Relaxed structures from a DFT study of interstitial Ru in PbZrO3 (Pbam)

They can include metastable forms and reference structures, such as a clean host or a free molecule. Learned potentials proposed many of the starting structures, and made any amorphous part.

A periodic cell (O48Pb16RuZr16, charge +3, atomic moments summing to 2.8 μB), relaxed in r2SCAN with forces of up to 0.12 eV/Å left:
81
Lattice="-5.9157 0 8.2202 5.9157 0 8.2202 0 11.8259 0" pbc="T T T"
O 0.098 2.956 1.913
O -0.289 9.142 1.882
Zr 1.416 4.572 2.103
Zr -1.439 7.399 2.053
O 0.097 6.062 2.193
O 0.17 0.166 2.284
O -1.417 1.771 4.129
O 1.627 4.172 4.142
Pb -1.784 4.392 4.128
Pb 1.831 7.403 4.108
O -1.603 7.798 4.11
O 1.283 10.016 4.09
Pb -1.153 10.246 4.123
Pb 1.271 1.566 4.737
O -2.957 5.919 5.805
O 2.96 5.943 5.824
O -0.027 0 5.878
O 2.827 0.095 6.033
O -3.058 0.043 6.124
O -0.057 5.881 6.092
Zr -1.438 7.383 6.146
Zr -4.391 10.241 6.13
Zr -1.579 1.441 6.17
Zr 4.34 1.457 6.16
Zr 1.425 4.533 6.191
Zr 1.517 10.301 6.167
O 3.137 3.118 6.326
O 0.224 2.798 6.381
O -2.785 3.095 6.42
O -3.09 8.745 6.421
O 2.803 8.757 6.376
O -0.19 9.019 6.359
Pb -4.671 1.295 7.601
O -1.16 1.157 8.225
O 4.683 1.221 8.204
Pb 4.186 4.35 8.223
Pb -1.763 4.434 8.17
O -4.119 4.811 8.235
O 1.815 4.796 8.235
O -1.779 7.025 8.223
O 4.153 7.08 8.226
Pb -4.167 7.388 8.181
Pb 1.749 7.423 8.216
Pb -1.219 10.309 8.196
Pb 4.686 10.335 8.186
O -4.742 10.581 8.206
O 1.183 10.643 8.219
Pb 1.227 1.465 8.29
O 3.097 3.069 10.033
O -2.986 2.869 10.067
O 0.123 2.889 10.066
O -3.182 8.646 10.084
O 2.713 8.663 10.071
O -0.265 9.078 10.118
Zr -4.386 10.232 10.242
Zr -1.382 1.423 10.29
Ru -4.373 1.504 10.27
Zr 4.336 1.495 10.287
Zr 1.444 4.46 10.282
Zr -1.393 7.344 10.261
Zr 1.57 10.344 10.257
O 0.144 6.03 10.431
O 3.05 11.746 10.361
O -2.948 11.8 10.352
O 0.083 0.042 10.571
O -2.846 5.823 10.635
O 3.035 5.887 10.67
Pb 1.771 7.322 12.233
Pb -1.136 10.193 12.245
Pb 1.176 1.538 12.334
O -1.319 1.783 12.327
O 1.67 4.082 12.329
O -1.628 7.761 12.323
O 1.301 10.022 12.315
Pb -1.773 4.436 12.469
O 0.056 0.076 14.175
O -0.024 5.897 14.222
Zr 1.433 4.488 14.384
Zr -1.418 7.384 14.399
O 0.167 2.85 14.479
O -0.192 9.02 14.558

A periodic cell (O48Pb16RuZr16, charge +6, atomic moments summing to 1.9 μB), relaxed in r2SCAN with forces of up to 0.14 eV/Å left:
81
Lattice="-5.9157 0 8.2202 5.9157 0 8.2202 0 11.8259 0" pbc="T T T"
O 0.201 2.854 1.907
O -0.312 9.141 1.858
Zr 1.484 4.625 2.121
Zr -1.433 7.373 2.054
O 0.163 0.173 2.241
O 0.098 6.04 2.19
O -1.36 1.794 4.131
O 1.613 4.112 4.138
Pb 1.849 7.44 4.116
O -1.596 7.797 4.11
O 1.261 10.038 4.07
Pb -1.196 10.218 4.118
Pb -1.769 4.376 4.186
Pb 1.119 1.55 4.686
O -3.025 5.995 5.826
O 2.903 5.996 5.792
O -0.094 11.816 5.824
O 2.679 0.245 5.975
Zr 4.291 1.472 6.123
O -0.135 5.783 6.127
Zr -1.426 7.384 6.139
O -3.211 0.186 6.206
Zr -1.613 1.458 6.222
Zr -4.453 4.484 6.193
Zr 1.464 4.533 6.172
Zr 1.503 10.305 6.155
O 3.241 3.215 6.338
O 0.315 2.724 6.357
O -2.668 3.203 6.37
O 2.85 8.815 6.356
O -0.151 9.001 6.372
O -3.017 8.822 6.456
Pb -4.828 1.138 7.642
Pb -4.141 7.374 8.149
Pb 4.633 10.279 8.148
O -1.157 1.161 8.22
O 4.662 1.217 8.205
Pb 4.21 4.384 8.235
Pb -1.667 4.507 8.153
O 1.838 4.811 8.235
O -1.765 7.016 8.225
O 4.13 7.066 8.224
Pb 1.743 7.395 8.211
Pb -1.21 10.291 8.187
O -4.77 10.629 8.205
O 1.2 10.684 8.203
Pb 1.285 1.438 8.256
O -4.084 4.803 8.252
O 3.118 3.071 10.049
O -3 2.841 10.083
O 0.13 2.915 10.057
O 2.682 8.629 10.082
O -3.166 8.661 10.069
O -0.267 9.092 10.081
Ru -4.364 1.499 10.238
Zr -4.437 10.182 10.232
Zr 1.543 10.331 10.244
O -3.042 0.075 10.334
Zr -1.306 1.472 10.283
Zr 4.286 1.455 10.289
Zr 1.475 4.456 10.292
Zr -1.373 7.359 10.26
O 0.193 6.069 10.438
O 3.033 11.729 10.386
O 0.045 0.008 10.58
O -2.822 5.835 10.656
O 3.049 5.88 10.691
Pb 1.77 7.311 12.196
Pb -1.141 10.194 12.222
O -1.297 1.821 12.335
O 1.664 4.07 12.348
O -1.603 7.774 12.321
O 1.28 10.002 12.316
Pb 1.208 1.556 12.384
Pb -1.691 4.463 12.491
O -0.038 0.01 14.221
O -0.106 5.785 14.236
Zr 1.502 10.207 14.342
Zr -1.412 7.367 14.396
O 0.309 2.722 14.53
O -0.127 8.944 14.614

A periodic cell (O48Pb16RuZr16, charge +6, atomic moments summing to 3.7 μB), relaxed in r2SCAN with forces of up to 0.16 eV/Å left:
81
Lattice="-5.9157 0 8.2202 5.9157 0 8.2202 0 11.8259 0" pbc="T T T"
O 0.207 2.86 1.896
O -0.298 9.146 1.854
Zr -1.424 7.381 2.046
Zr 1.488 4.629 2.107
O 0.167 0.183 2.247
O 0.117 6.055 2.188
O -1.358 1.82 4.126
O 1.623 4.112 4.131
Pb 1.855 7.449 4.106
O -1.587 7.804 4.101
O 1.274 10.044 4.065
Pb -1.187 10.227 4.102
Pb -1.795 4.385 4.181
Pb 1.137 1.563 4.67
O -0.081 0.01 5.806
O -2.996 5.976 5.828
O 2.917 6.001 5.785
O 2.679 0.262 5.965
Zr 4.3 1.483 6.116
O -0.123 5.788 6.103
Zr -1.418 7.391 6.126
Zr 1.512 10.31 6.145
O -3.198 0.185 6.195
Zr -1.608 1.465 6.219
Zr -4.452 4.491 6.193
Zr 1.473 4.543 6.167
O 0.327 2.722 6.335
O 3.245 3.218 6.328
O 2.863 8.829 6.348
O -2.671 3.199 6.364
O -3.013 8.822 6.447
O -0.148 9.018 6.355
Pb -4.804 1.15 7.634
Pb -1.672 4.511 8.139
Pb -4.131 7.383 8.149
Pb 4.644 10.283 8.145
O -1.144 1.17 8.213
O 4.676 1.22 8.195
Pb 4.212 4.398 8.234
O -4.081 4.803 8.245
O 1.843 4.818 8.228
O -1.749 7.025 8.215
O 4.136 7.073 8.218
Pb 1.748 7.406 8.196
Pb -1.212 10.297 8.184
O -4.758 10.644 8.198
O 1.206 10.692 8.192
Pb 1.295 1.449 8.256
O 0.129 2.924 10.048
O 3.116 3.071 10.037
O -2.99 2.848 10.077
O 2.679 8.623 10.09
O -3.159 8.673 10.065
O -0.265 9.103 10.085
Ru -4.364 1.511 10.238
Zr -4.427 10.194 10.231
Zr 1.551 10.34 10.235
O -3.038 0.089 10.329
Zr -1.304 1.482 10.276
Zr 4.294 1.465 10.276
Zr 1.477 4.459 10.283
Zr -1.367 7.36 10.252
O 0.214 6.084 10.426
O 3.043 11.737 10.386
O 0.056 0.025 10.57
O -2.817 5.838 10.642
O 3.073 5.866 10.693
Pb 1.772 7.333 12.181
Pb -1.138 10.206 12.213
O -1.286 1.818 12.328
O 1.672 4.073 12.344
O -1.592 7.779 12.315
O 1.286 10.022 12.31
Pb 1.218 1.548 12.371
Pb -1.697 4.465 12.479
O -0.018 0.029 14.219
O -0.1 5.79 14.236
Zr 1.513 10.211 14.332
Zr -1.405 7.377 14.387
O 0.313 2.722 14.528
O -0.122 8.959 14.609

A periodic cell (O48Pb16RuZr16, charge +5, atomic moments summing to 2.8 μB), relaxed in r2SCAN with forces of up to 0.15 eV/Å left:
81
Lattice="-5.9157 0 8.2202 5.9157 0 8.2202 0 11.8259 0" pbc="T T T"
O 0.201 2.855 1.912
O -0.295 9.13 1.861
Zr 1.473 4.623 2.118
Zr -1.447 7.375 2.057
O 0.163 0.175 2.229
O 0.078 6.025 2.186
O -1.357 1.763 4.135
O 1.617 4.119 4.135
Pb 1.85 7.437 4.137
O -1.583 7.792 4.112
O 1.26 10.056 4.075
Pb -1.183 10.211 4.135
Pb -1.776 4.387 4.156
Pb 1.123 1.528 4.675
O -2.997 5.968 5.827
O 2.926 5.981 5.794
O -0.08 11.823 5.847
O 2.686 0.236 5.978
Zr 4.29 1.475 6.126
O -0.092 5.816 6.121
Zr -1.423 7.373 6.139
Zr -4.407 10.211 6.123
O -3.199 0.169 6.212
Zr -1.618 1.458 6.215
Zr -4.451 4.481 6.191
Zr 1.46 4.527 6.175
Zr 1.504 10.302 6.16
O 0.311 2.721 6.333
O 3.233 3.201 6.324
O 2.841 8.806 6.341
O -0.168 9.018 6.349
O -2.693 3.175 6.38
O -3.034 8.804 6.433
Pb -4.813 1.157 7.637
O -1.151 1.185 8.219
O 4.665 1.239 8.201
Pb 4.207 4.376 8.242
Pb -1.697 4.487 8.158
O 1.841 4.785 8.231
O -1.767 7.019 8.222
O 4.137 7.076 8.22
Pb -4.141 7.379 8.156
Pb 1.746 7.404 8.22
Pb -1.213 10.294 8.199
Pb 4.643 10.273 8.165
O -4.763 10.626 8.205
O 1.198 10.668 8.203
Pb 1.276 1.436 8.261
O -4.081 4.798 8.253
O -2.994 2.846 10.087
O 0.146 2.892 10.069
O 3.134 3.083 10.073
O -3.155 8.678 10.073
O 2.713 8.663 10.077
O -0.255 9.077 10.102
Ru -4.369 1.503 10.239
Zr -4.434 10.187 10.239
O -3.044 0.082 10.329
Zr -1.312 1.469 10.281
Zr 4.291 1.459 10.295
Zr 1.468 4.463 10.287
Zr -1.377 7.349 10.262
Zr 1.554 10.329 10.252
O 0.156 6.032 10.417
O 3.016 11.752 10.372
O 0.034 0.007 10.558
O -2.842 5.842 10.652
O 3.025 5.897 10.683
Pb 1.758 7.309 12.22
Pb -1.14 10.191 12.226
O -1.292 1.804 12.333
O 1.651 4.08 12.349
O -1.6 7.765 12.323
O 1.278 10.044 12.322
Pb 1.2 1.558 12.373
Pb -1.716 4.456 12.486
O -0.018 0.035 14.232
O -0.081 5.806 14.245
Zr -1.409 7.365 14.398
O 0.295 2.728 14.523
O -0.146 8.97 14.599

A periodic cell (O48Pb16RuZr16, charge +3, atomic moments summing to 1 μB), relaxed in r2SCAN:
81
Lattice="-5.9157 0 8.2202 5.9157 0 8.2202 0 11.8259 0" pbc="T T T"
O -0.146 8.962 1.689
O 0.241 2.775 1.897
Zr -1.435 7.378 2.039
Zr 1.437 4.512 2.11
Zr 1.429 10.277 2.137
O -0.03 5.897 2.207
O -0.032 11.78 2.428
Pb 1.197 1.483 3.934
Pb -1.788 4.427 4.036
O -1.305 1.858 4.066
O 1.611 4.064 4.128
O -1.613 7.766 4.088
O 1.303 9.973 4.149
Pb 1.786 7.406 4.184
Pb -1.2 10.345 4.281
O 0.03 0.051 5.787
O 2.959 5.912 5.792
O -2.956 5.911 5.865
O 0.028 5.934 6.007
Zr -1.432 1.553 6.079
Zr -1.441 7.319 6.105
O -2.958 0 6.153
O 2.959 -0.001 6.175
Zr 4.369 1.444 6.184
Zr 1.433 4.454 6.175
Zr 1.545 10.386 6.184
O -2.752 3.102 6.32
O -3.17 8.723 6.32
O -0.246 9.057 6.317
O 3.133 3.079 6.413
O 2.773 8.743 6.405
O 0.141 2.871 6.528
Ru -2.96 0.003 8.217
O -1.353 1.253 8.219
O 4.827 1.255 8.219
Pb 1.274 1.509 8.216
Pb -4.751 1.964 8.219
Pb -1.742 4.232 8.216
O -4.282 4.398 8.218
Pb 4.163 4.42 8.217
O 1.803 4.812 8.218
O 4.107 7.021 8.218
O -1.636 7.433 8.218
Pb 1.748 7.41 8.219
Pb -4.177 7.598 8.218
Pb -1.169 9.866 8.217
Pb 4.643 10.331 8.217
O -4.567 10.578 8.217
O 1.087 10.571 8.217
O 0.141 2.871 9.906
O 3.135 3.082 10.025
O 2.773 8.745 10.032
O -2.749 3.108 10.117
O -3.167 8.727 10.115
O -0.247 9.059 10.119
O -2.961 0.004 10.282
O 2.957 0.001 10.262
Zr 4.368 1.444 10.252
Zr 1.433 4.454 10.26
Zr -1.442 7.32 10.332
Zr 1.543 10.387 10.251
Zr -1.431 1.554 10.357
O 0.026 5.933 10.429
O 0.031 0.054 10.648
O -2.961 5.918 10.572
O 2.956 5.914 10.644
Pb -1.202 10.345 12.154
O 1.61 4.062 12.308
Pb 1.786 7.409 12.254
O -1.613 7.768 12.348
O 1.302 9.973 12.286
O -1.306 1.857 12.37
Pb -1.79 4.424 12.394
Pb 1.198 1.484 12.502
O -0.032 11.778 14.01
O -0.027 5.899 14.23
Zr 1.438 4.511 14.324
Zr 1.428 10.276 14.298
Zr -1.435 7.376 14.397
O 0.241 2.773 14.54
O -0.146 8.961 14.748

A periodic cell (O48Pb16RuZr16, charge +2), relaxed in r2SCAN:
81
Lattice="-5.9157 0 8.2202 5.9157 0 8.2202 0 11.8259 0" pbc="T T T"
O 0.175 2.855 1.73
O -0.208 9.03 1.81
Zr 1.444 4.497 2.08
Zr -1.427 7.382 2.057
Zr 1.499 10.316 2.089
O 0.01 5.936 2.218
O 0.003 0.003 2.424
Pb 1.168 1.467 4.106
O -1.29 1.862 4.081
O 1.606 4.061 4.109
Pb -1.787 4.45 4.082
Pb 1.784 7.385 4.131
O -1.609 7.768 4.106
O 1.288 9.969 4.136
Pb -1.172 10.365 4.113
O -0.005 0.003 5.792
O -2.955 5.91 5.77
O 2.959 5.913 5.793
O 2.959 0.001 6.03
O -0.01 5.897 5.998
O -2.958 0 6.053
Zr -1.502 1.516 6.128
Zr -1.446 7.333 6.136
Zr 4.368 1.456 6.155
Zr 1.424 4.448 6.159
Zr 1.548 10.376 6.154
O -2.761 3.12 6.344
O -3.166 8.701 6.336
O 0.204 2.802 6.406
O 3.135 3.071 6.417
O 2.774 8.754 6.415
O -0.181 8.978 6.483
Ru -2.959 -0.001 8.217
O 4.764 1.136 8.219
O -1.28 1.299 8.219
Pb 1.266 1.559 8.218
Pb -4.855 1.795 8.222
Pb -1.752 4.335 8.217
Pb 4.153 4.411 8.219
O -4.136 4.714 8.218
O 1.767 4.766 8.217
O -1.783 7.124 8.217
O 4.147 7.065 8.218
Pb 1.76 7.417 8.22
Pb -4.169 7.493 8.221
Pb -1.062 10.035 8.216
Pb 4.644 10.273 8.221
O -4.639 10.527 8.217
O 1.148 10.692 8.217
O 0.203 2.802 10.027
O 3.134 3.072 10.017
O 2.778 8.759 10.018
O -0.18 8.979 9.95
O -2.76 3.123 10.09
O -3.161 8.707 10.096
Zr -1.501 1.517 10.311
Zr 4.365 1.454 10.282
Zr 1.423 4.45 10.277
Zr -1.446 7.335 10.301
Zr 1.545 10.375 10.282
O -2.959 0.003 10.381
O 2.956 0.002 10.406
O -0.014 5.895 10.433
O -0.004 0.005 10.646
O 2.958 5.914 10.639
O -2.96 5.916 10.664
Pb 1.17 1.466 12.332
O 1.603 4.063 12.326
Pb 1.785 7.386 12.313
O -1.606 7.768 12.33
O 1.287 9.966 12.299
Pb -1.173 10.365 12.327
O -1.292 1.864 12.357
Pb -1.787 4.451 12.351
O 0.004 0.002 14.008
O 0.013 5.937 14.219
Zr 1.497 10.314 14.347
Zr 1.444 4.495 14.355
Zr -1.427 7.382 14.381
O -0.212 9.032 14.625
O 0.178 2.852 14.705

A periodic cell (O48Pb16RuZr16, charge +2), relaxed in r2SCAN with forces of up to 0.13 eV/Å left:
81
Lattice="-5.9157 0 8.2202 5.9157 0 8.2202 0 11.8259 0" pbc="T T T"
O -0.182 9.022 1.837
O 0.295 2.736 1.929
Zr 1.435 4.542 2.034
O -0.075 5.868 2.136
Zr -1.437 7.391 2.066
O -0.068 0.009 2.404
Pb 1.143 1.544 3.606
O -1.4 1.792 4.071
O 1.634 4.165 4.075
Pb -1.802 4.412 4.092
O -1.606 7.788 4.107
O 1.268 10.023 4.116
Pb -1.161 10.269 4.146
Pb 1.786 7.393 4.196
O -2.914 5.902 5.758
O 3.026 5.894 5.769
O 0.034 0.041 5.961
O 0.09 6.035 6.014
Zr -1.53 1.488 6.146
Zr 1.43 4.491 6.13
O 3.042 11.718 6.074
O -2.917 11.796 6.062
Ru 1.586 1.486 6.185
Zr 4.4 1.474 6.156
Zr -1.432 7.375 6.164
Zr 1.503 10.323 6.178
Zr -4.37 10.384 6.178
O 0.065 2.963 6.322
O 2.7 8.664 6.338
O -0.286 9.089 6.342
O -2.826 3.076 6.38
O 3.052 3.057 6.354
O -3.214 8.696 6.366
Pb -4.696 1.475 8.083
O 4.754 1.208 8.215
O -1.294 1.254 8.242
Pb -1.726 4.33 8.188
Pb 4.137 4.423 8.223
O -4.126 4.784 8.205
O 1.802 4.851 8.202
O -1.781 7.086 8.214
O 4.127 7.065 8.212
Pb -4.159 7.446 8.22
Pb 1.732 7.431 8.216
Pb -1.235 10.317 8.198
Pb 4.675 10.332 8.227
O 1.167 10.559 8.229
O -4.751 10.683 8.226
Pb 1.153 1.277 8.75
O 3.147 3.133 9.998
O -3.095 8.822 10.011
O 2.825 8.775 10.04
O 0.196 2.843 10.071
O -2.727 3.188 10.111
O -0.193 9.028 10.082
O 2.8 0.107 10.217
Zr 4.301 1.461 10.245
Zr -1.623 1.483 10.29
Zr 1.422 4.505 10.262
Zr -1.437 7.402 10.272
Zr -4.417 10.316 10.275
Zr 1.502 10.253 10.3
O 0.056 0.127 10.393
O -0.039 5.91 10.428
O -3.19 0.196 10.47
O 2.942 5.946 10.65
O -2.991 5.988 10.633
Pb -1.799 4.452 12.237
O -1.296 1.792 12.32
O 1.639 4.099 12.311
O -1.629 7.807 12.331
O 1.276 10.087 12.336
Pb 1.134 1.534 12.396
Pb 1.782 7.336 12.411
Pb -1.167 10.222 12.468
O 0.07 0.088 14.109
O 0.108 6.034 14.226
Zr 1.427 4.459 14.373
Zr -1.419 7.364 14.392
O -0.295 9.119 14.53
O 0.131 2.889 14.561

A periodic cell (O48Pb16RuZr16, charge +1, atomic moments summing to 0.9 μB), relaxed in r2SCAN:
81
Lattice="-5.9157 0 8.2202 5.9157 0 8.2202 0 11.8259 0" pbc="T T T"
O -0.194 9.012 1.795
O 0.161 2.864 1.899
Zr 1.433 4.504 2.099
Zr -1.424 7.386 2.051
O 0.007 5.941 2.23
O -0.009 11.819 2.417
Pb 1.154 1.487 4.053
O -1.327 1.843 4.094
O 1.64 4.069 4.124
Pb -1.793 4.425 4.059
O -1.643 7.761 4.091
O 1.324 9.987 4.121
Pb 1.79 7.409 4.158
Pb -1.157 10.344 4.162
O 0.008 0.012 5.798
O -2.956 5.912 5.785
O 2.961 5.911 5.809
O -2.957 -0.001 6.028
O -0.008 5.891 5.985
Zr -1.505 1.5 6.135
Zr -1.436 7.327 6.117
Zr -4.414 10.33 6.135
O 2.961 11.824 6.055
Zr 4.367 1.457 6.159
Zr 1.42 4.444 6.165
Zr 1.546 10.375 6.159
O -3.161 8.705 6.349
O -0.165 8.968 6.316
O 0.189 2.819 6.422
O -2.765 3.118 6.352
O 3.126 3.079 6.422
O 2.777 8.742 6.415
Ru -2.96 0.001 8.217
O 4.734 1.205 8.218
O -1.261 1.299 8.218
Pb 1.246 1.526 8.217
Pb -4.805 1.906 8.218
Pb -1.766 4.305 8.216
Pb 4.14 4.397 8.216
O -4.191 4.654 8.217
O 1.775 4.785 8.218
O 4.138 7.047 8.218
O -1.728 7.179 8.218
Pb 1.772 7.434 8.221
Pb -4.154 7.524 8.221
Pb -1.113 9.925 8.219
Pb 4.666 10.306 8.221
O -4.658 10.528 8.217
O 1.179 10.625 8.217
O 0.193 2.814 10.015
O 3.132 3.085 10.017
O 2.785 8.751 10.015
O -2.761 3.121 10.083
O -3.156 8.71 10.086
O -0.159 8.963 10.117
Zr -1.505 1.5 10.301
Zr 4.366 1.456 10.277
Zr 1.42 4.445 10.27
Zr -1.436 7.327 10.32
Zr -4.414 10.33 10.301
Zr 1.545 10.375 10.277
O -2.962 0.004 10.406
O 2.955 0.004 10.379
O -0.015 5.884 10.45
O 0.005 0.011 10.638
O -2.96 5.915 10.649
O 2.954 5.917 10.627
O -1.328 1.844 12.342
O 1.639 4.07 12.311
Pb 1.789 7.409 12.288
O -1.642 7.759 12.345
O 1.324 9.986 12.313
Pb -1.157 10.344 12.28
Pb 1.154 1.487 12.379
Pb -1.792 4.425 12.371
O -0.007 11.821 14.017
O 0.013 5.948 14.204
Zr 1.432 4.504 14.336
Zr -1.423 7.386 14.387
O 0.156 2.868 14.538
O -0.199 9.018 14.638

A periodic cell (O48Pb16RuZr16, charge +1, atomic moments summing to 0.9 μB), relaxed in r2SCAN with forces of up to 0.13 eV/Å left:
81
Lattice="-5.9157 0 8.2202 5.9157 0 8.2202 0 11.8259 0" pbc="T T T"
O 0.069 2.957 1.882
O -0.25 9.056 1.873
Zr 1.433 4.478 2.079
Zr -1.421 7.382 2.053
O 0.081 6.009 2.204
O 0.041 0.008 2.281
Pb 1.801 7.416 4.043
O -1.441 1.78 4.13
O 1.636 4.165 4.143
Pb -1.785 4.414 4.075
O -1.623 7.767 4.111
O 1.291 9.987 4.11
Pb -1.131 10.296 4.133
Pb 1.336 1.593 4.674
O 0.009 0.017 5.847
O -2.875 5.838 5.803
O 3.022 5.885 5.827
O 2.914 0.014 5.986
O 0.026 5.971 6.074
Zr -4.392 10.265 6.138
O -2.958 11.781 6.15
Zr -1.555 1.445 6.153
Zr 4.365 1.459 6.161
Zr 1.425 4.537 6.189
Zr -1.435 7.387 6.16
Zr 1.527 10.312 6.174
O -3.177 8.663 6.348
O -0.238 9.06 6.349
O 0.17 2.844 6.358
O 3.068 3.042 6.356
O 2.753 8.712 6.396
O -2.866 3.011 6.485
Pb -4.623 1.362 7.648
O -1.162 1.151 8.229
O 4.675 1.182 8.191
Pb 4.176 4.307 8.221
Pb -1.8 4.394 8.173
O -4.131 4.839 8.225
O 1.787 4.793 8.233
O -1.793 7.075 8.224
O 4.147 7.081 8.225
Pb -4.199 7.425 8.243
Pb 1.752 7.436 8.233
Pb -1.229 10.354 8.216
O -4.718 10.52 8.201
O 1.176 10.635 8.215
Pb 1.214 1.511 8.342
Pb 4.711 10.355 8.252
O 3.098 3.054 10.014
O 0.158 2.859 10.071
O -2.848 3.055 10.065
O -3.215 8.64 10.119
O 2.723 8.681 10.073
O -0.26 9.079 10.117
Ru -4.31 1.467 10.266
Zr -1.524 1.456 10.284
Zr 4.423 1.473 10.287
Zr 1.434 4.46 10.284
Zr -1.413 7.369 10.264
Zr -4.403 10.324 10.265
Zr 1.558 10.367 10.261
O 0.081 5.99 10.433
O -2.851 11.689 10.388
O 2.998 11.796 10.363
O 0.082 0.062 10.573
O -2.878 5.867 10.66
O 3.02 5.872 10.661
Pb 1.163 1.494 12.225
O -1.293 1.784 12.328
O 1.662 4.079 12.333
Pb 1.804 7.378 12.285
O -1.635 7.774 12.331
O 1.308 10.018 12.315
Pb -1.153 10.236 12.253
Pb -1.799 4.463 12.377
O 0.119 0.117 14.156
O 0.062 5.998 14.213
Zr 1.419 4.496 14.37
Zr -1.426 7.395 14.395
O -0.246 9.073 14.54
O 0.093 2.933 14.589

A periodic cell (O48Pb16RuZr16), relaxed in r2SCAN with forces of up to 0.15 eV/Å left:
81
Lattice="-5.9157 0 8.2202 5.9157 0 8.2202 0 11.8259 0" pbc="T T T"
O 0.142 2.861 1.837
O -0.159 9.001 1.837
Zr 1.413 4.471 2.026
Zr -1.417 7.405 2.065
O -0.001 5.933 2.214
O -0.07 11.814 2.398
Ru 2.949 0.009 4.108
O -1.689 1.687 4.108
Pb 0.972 1.724 4.106
O 1.652 4.164 4.108
Pb -1.84 4.468 4.104
Pb 1.831 7.359 4.112
O -1.669 7.788 4.109
O 1.531 10.155 4.107
Pb -1.287 10.51 4.108
O -2.96 5.922 5.743
O 2.958 5.918 5.786
O -0.071 11.814 5.821
O 0.006 5.939 6.004
O -2.97 0.017 6.175
Zr -1.556 1.483 6.196
Zr 4.411 1.485 6.177
Zr 1.413 4.469 6.191
Zr -1.415 7.405 6.153
Zr -4.367 10.357 6.194
Zr 1.501 10.358 6.176
O 2.949 0.014 6.263
O 0.138 2.864 6.382
O 3.127 3.098 6.42
O 2.784 8.743 6.417
O -0.16 9.003 6.378
O -2.799 3.104 6.464
O -3.119 8.741 6.462
O -1.144 1.135 8.221
O 4.773 1.136 8.217
Pb -4.675 1.489 8.218
Pb 1.239 1.484 8.216
Pb -1.747 4.386 8.229
Pb 4.168 4.386 8.207
O -4.147 4.814 8.21
O 1.769 4.813 8.228
O -1.774 7.027 8.21
O 4.143 7.025 8.226
Pb -4.172 7.457 8.23
Pb 1.744 7.457 8.208
Pb 4.675 10.347 8.223
Pb -1.24 10.352 8.217
O -4.777 10.708 8.218
O 1.14 10.709 8.217
O -2.786 3.101 10.019
O 3.12 3.108 9.978
O -3.129 8.746 10.018
O 2.802 8.745 9.97
O -0.139 8.972 10.048
O 0.16 2.834 10.066
O -2.963 0.011 10.174
Zr 4.36 1.482 10.24
Zr -1.417 7.372 10.248
Zr 1.549 10.357 10.244
O 2.948 0.015 10.261
Zr -1.504 1.484 10.261
Zr 1.411 4.435 10.286
Zr -4.414 10.358 10.26
O -0.013 5.9 10.436
O 0.056 0.02 10.623
O -2.965 5.923 10.65
O 2.952 5.925 10.694
Pb 1.289 1.324 12.329
O -1.55 1.685 12.329
O 1.669 4.053 12.329
Pb -1.835 4.484 12.325
Pb 1.834 7.373 12.334
O -1.659 7.675 12.329
Pb -0.986 10.129 12.332
O 1.695 10.159 12.328
O 0.054 0.02 14.031
O -0.006 5.905 14.221
Zr 1.413 4.435 14.371
Zr -1.417 7.37 14.41
O 0.159 2.835 14.592
O -0.143 8.975 14.606

A periodic cell (O48Pb16RuZr16), relaxed in r2SCAN with forces of up to 0.13 eV/Å left:
81
Lattice="-5.9157 0 8.2202 5.9157 0 8.2202 0 11.8259 0" pbc="T T T"
O -0.197 9.02 1.817
O 0.135 2.89 2.037
Zr -1.427 7.389 2.046
Zr 1.429 4.503 2.106
O 0.022 5.962 2.234
O -0.007 11.82 2.414
Pb 1.136 1.498 4.054
O -1.386 1.82 4.107
O 1.671 4.082 4.136
Pb -1.796 4.423 4.056
O -1.673 7.747 4.079
O 1.378 10.008 4.108
Pb 1.793 7.413 4.161
Pb -1.141 10.334 4.162
O 0.004 0.011 5.8
O -2.956 5.912 5.758
O 2.962 5.91 5.831
O -2.957 0 6.035
O -0.022 5.87 5.981
O 2.96 -0.001 6.067
Zr -1.518 1.493 6.146
Zr -1.432 7.327 6.111
Zr -4.402 10.337 6.145
Zr 4.377 1.459 6.162
Zr 1.422 4.44 6.17
O -0.14 8.941 6.181
Zr 1.536 10.374 6.162
O 0.191 2.811 6.4
O -2.784 3.12 6.379
O 3.122 3.076 6.437
O -3.143 8.703 6.373
O 2.782 8.746 6.433
Ru -2.96 0.001 8.217
O 4.721 1.215 8.217
O -1.25 1.297 8.219
Pb 1.244 1.498 8.216
Pb -4.741 1.951 8.219
Pb -1.751 4.355 8.214
Pb 4.13 4.377 8.215
O -4.172 4.767 8.217
O 1.766 4.786 8.218
O 4.146 7.045 8.218
O -1.749 7.069 8.219
Pb -4.168 7.474 8.221
Pb 1.78 7.453 8.223
Pb -1.17 9.878 8.221
Pb 4.669 10.337 8.224
O -4.668 10.53 8.217
O 1.193 10.616 8.216
O 0.196 2.805 10.039
O 3.127 3.08 10
O 2.791 8.755 9.997
O -2.782 3.123 10.055
O -3.139 8.704 10.063
Zr -1.517 1.494 10.289
Zr 4.377 1.458 10.272
Zr 1.423 4.441 10.266
Zr -1.43 7.326 10.327
O -0.131 8.932 10.25
Zr -4.401 10.336 10.289
Zr 1.535 10.373 10.272
O -2.961 0.004 10.402
O 2.956 0.003 10.364
O -0.029 5.861 10.455
O 0.003 0.009 10.636
O 2.954 5.916 10.605
O -2.959 5.913 10.678
O -1.384 1.822 12.328
O 1.67 4.083 12.299
Pb 1.791 7.412 12.284
O 1.379 10.008 12.325
Pb -1.142 10.335 12.279
Pb 1.136 1.5 12.379
Pb -1.792 4.423 12.381
O -1.671 7.745 12.357
O -0.005 11.823 14.018
O 0.027 5.971 14.2
Zr 1.429 4.505 14.329
O 0.13 2.897 14.403
Zr -1.426 7.391 14.392
O -0.202 9.028 14.615
